formula; space group; case; functional; ΔHf [eV per atom]; experimental value
tetragonal Ag₂HgSnS₄; No. 121; -; DFT-r2SCAN; -0.30; -
orthorhombic LaSbO₄; No. 36; -; DFT-HSE06; -2.40; -
tetragonal BaCuH₃; No. 140; -; DFT-r2SCAN; -0.37; -
trigonal LiMgNb₃O₉; No. 158; -; DFT-r2SCAN; -2.87; -
CdSb8As; Cm; no spin; r2SCAN+rVV10; 0.04; -
tetragonal Pa₃Ir; No. 121; without spin polarization; DFT-r2SCAN; -0.45; -
monoclinic NaNbTeS; No. 11; -; DFT-r2SCAN; -1.09; -
tetragonal CdAs₂; No. 98; -; r2SCAN+D4; -0.14; formation enthalpy -23.4 kJ/mol, or -0.08084 eV/atom (emf of a molten-salt cell)